| crystal | space group | system | measured | theory | remark | result |
|---|---|---|---|---|---|---|
| trigonal PtNiCuAl3 | #156 | - | - | GGA-PBEsol | - | ρλ along the c-axis 16.38 10⁻¹⁶ Ω m² |
| trigonal CaZn2O3 | #156 | - | - | LDA | - | electron band mass 0.28 m0 |
| rock-salt GaAs | Fm-3m | - | - | GGA-PBE | doubtful: it includes the strain energy of another functional's geometry | E − E_ZB 327.2 meV/atom |
| brookite titanium dioxide | #61 | under biaxial strain of -4.5% in the (001) plane | - | GFN1-xTB (tight binding) | - | E(ε) − E(0) 35.62 meV/atom; mean in-plane normal stress in the tension-positive convention -13.86 GPa |
| cubic CaHoPd2 | #225 | - | - | rSCAN | not the ground state | calculated band gap 0.00 eV |
| MoSSe | Cm | +0.5% biaxial strain in the (100) plane | - | SevenNet-l3i5+D3(BJ) (machine-learned potential) | - | volume per atom 18.8 Å3/atom |
| cubic ZrCu2Cd | #225 | - | - | MACE-MPA-0 (machine-learned potential) | - | volume per atom 16.6 Å3/atom |
| tetragonal NaSnO3 | #99 | - | - | GGA-PBEsol | - | crystal density 4.248 g cm⁻³; mean nearest-neighbour distance 2.085 Å; a-axis lattice constant 3.726 Å; unit-cell parameter c 5.341 Å; ⟨d_NN⟩ (Na site, 8-fold coordination) 2.643 Å |
| trigonal WMo3Se5Te3 | #156 | - | - | GGA-PBE | doubtful: the gap is so narrow that the bands may be inverted | hole conductivity effective mass (directional harmonic mean) 1.256 m0 |
| ZrRuSiN | R3m | - | - | LDA | - | frequency of the lowest Γ-point optical mode (negative values denote imaginary frequencies) 107.4 1/cm |
| germanium selenide | - | sheet, biaxial in-plane strain ε = -1.5% | - | GGA-PBEsol | - | E(ε) − E(0) 4.819 meV/atom; avg. in-plane σ_2D (tension > 0) -1.212 N/m |
| tetragonal Fe2PtPd | #123 | magnetic moments reversed on every other (100) plane | - | PW91 | doubtful: it includes the strain energy of another functional's geometry | energy relative to the ferromagnetically initialized state 258.9 meV per Fe atom |
| niobium dioxide | - | sheet, biaxial in-plane strain ε = +0.5% | - | MS2 | - | work function Φ 7.03 eV |
| HfZrO4 | Pc | - | - | r²SCAN | doubtful: it includes the strain energy of another functional's geometry | enthalpy of formation -3.86 eV atom⁻¹ |
| In4GaBi5 | R3m | - | - | PET-MAD-S 1.6 (machine-learned potential) | - | frequency of the lowest Γ-point optical mode (negative values denote imaginary frequencies) 20.74 1/cm |
| orthorhombic BaSrZrTiO6 | #25 | -2.4% strain applied along the [001] axis | - | GGA-PBEsol | - | volume per atom 13.1 Å3/atom |
| Ti2Te3 | P-31c | -0.8% uniaxial strain along [0001] | - | PET-OMat-S (machine-learned potential) | - | E(ε) − E(0) 0.275 meV/atom; stress along the uniaxial loading direction (positive for tension) -0.414 GPa |
| monoclinic WMo3S5Se3 | #6 | - | - | PBE+D3(BJ) | - | shortest S–neighbor distance in the first coordination shell 2.394 Å; d_max from S to its first coordination shell 2.413 Å |
| B20 cobalt monosilicide | #198 | under biaxial strain of +1% in the (001) plane | - | GGA-PBE | - | E(ε) − E(0) 2.531 meV/atom; mean in-plane normal stress in the tension-positive convention 3.799 GPa |
| rhombohedral BAl4As3Sb2 | #160 | - | - | PET-OMat-S (machine-learned potential) | - | Voigt–Reuss–Hill shear modulus 30.56 GPa; Hill Young's modulus E_H 78.38 GPa; elastic stiffness c11 94.86 GPa; elastic stiffness c12 38.11 GPa; elastic stiffness c13 35.91 GPa; elastic stiffness c33 136.7 GPa |
| BeCd2HgSe4 | Pmm2 | - | - | GGA-PBEsol | - | volume per atom 25.1 Å3/atom |
| tetragonal Sr2MoVO6 | #123 | - | - | PBEsol+U | - | average DOS within approximately ±0.2 eV of the Fermi level 0.331 states/eV per atom |
| monoclinic IrNi3GeSi3 | #6 | - | - | MACE-MPA-0 (machine-learned potential) | - | volume per atom 13.1 Å3/atom |
| cubic strontium titanate | - | +1.6% (001) biaxial strain, out-of-plane dimension fixed | unstrained SrTiO3 (Pm-3m): band gap 3.2 eV (powder, photoelectrochemical photocurrent spectrum) | r²SCAN | - | calculated band gap 2.23 eV |